Simulation summary

ZnCa4S5 (space group R-3m), on the lattice of Ca4ZnSe5 / PBEsol / conduction-band effective mass 0.33 m_0
Sn5CdTe6 (space group C2/m), +2% biaxial strain in the (001) plane / BLYP / strain-induced change in total energy 4.670 meV per atom / mean biaxial stress (tension positive) 1.025 GPa
TaCl3Br (space group C2/m) / rVV10 / bulk modulus K 21 GPa
B2Al2P3Sb (space group Cm) / PBEsol / polycrystalline longitudinal sound velocity 7.392 km/s / polycrystalline shear wave velocity 4.345 km/s / Debye characteristic temperature from elastic data 553.7 K
InFe4Ti (space group F-43m), +2.4% biaxial strain in the (111) plane, other dimensions held / PBEsol (remark: doubtful) / computed band gap 0.00 eV
PdRhV6 (space group Pm-3) / HSE06 / E_f -0.31 eV atom⁻¹
Pb2In6Ba (space group P4/mmm) / r2SCAN / ρ_calc 7.523 g/cc / average nearest-neighbor distance 3.268 Å / average Pb-site bond length (5 nearest neighbors) 3.169 Å
PdNbTa (space group P4/nmm), -4.5% biaxial strain in the (001) plane, other dimensions held / PET-OMat-S (machine-learned potential) / strain-induced change in total energy 103.7 meV per atom / mean biaxial stress (tension positive) -23.90 GPa
Ga2Nb4BC (space group P312) / MS0 / density of states N(E) averaged over approximately EF ± 0.4 eV 0.357 states/eV per atom
P4Ta2O11 (space group P-1) / HSE12s / computed band gap 3.37 eV
Ca2MgS3 (space group P-3m1) / PBEsol / Debye characteristic temperature from elastic data 478.6 K
ZrTe (zirconium monotelluride) (space group I4_1md) / LDA / computed band gap 0.00 eV
ScLu3Sb4 (space group Pm-3m), +1.5% uniaxial strain along [111] / PBEsol (remark: doubtful) / strain-induced change in total energy 0.015 meV per atom
C12H10Se2 (space group P21/c) / HISS / computed Eg^dir 3.305 eV
Sn2Al2O7 (space group C2/c) / r2SCAN / cell volume per atom 12.9 A^3/atom
antifluorite Rb2O (space group Fm-3m), at 2 GPa / PBEsol / cell volume per atom 23.4 A^3/atom; vs observed: Rb2O (Fm-3m) at ambient pressure: volume 25.52 Å³/atom (diffraction)